Pd5CdAs in P4/mmm by DFT-PBE → a-axis length 4.050 Å, c-axis length 7.087 Å, mass density 10.28 g/cm³, nearest-neighbor distance averaged over all atoms 2.612 Å, smallest first-neighbour distance of palladium 2.511 Å, maximum distance from Pd to its first-shell neighbors 2.887 Å [expt.: a = 3.976, c = 6.987 Å (powder XRD)]